Formula	Space group	Case	Theory	Remark	Volume [Å³/atom]	expt.
scrutinyite (PbO₂)	-	[100] axis strained uniaxially by -1.6%	MACE-MPA-0 (machine-learned potential)	-	14.4	unstrained PbO2 (Pbcn): volume = 13.49 Å³/atom (diffraction)
BaCuPS₄	I4̄	-	HSE06	-	26.8	-
Ta₄NbV₃Fe₄	P2/m	-	HSE06	-	14.0	-
TiW₂	P6₃/mmc	-	HSE06	-	17.1	-
CdHgZn₂S₄	I4̄2m	[001] axis strained uniaxially by -2%	PBEsol	-	21.9	-
In₃Al₂Ga₂N₂As₅	Cm	-	PET-OMat-S (machine-learned potential)	-	21.7	-
Fe4PtNi	P6/mmm	+2% biaxial strain in the (0001) plane	r2SCAN+rVV10	doubtful	12.7	-
Xe	Im3̄m	-	SCAN+rVV10	-	58.5	-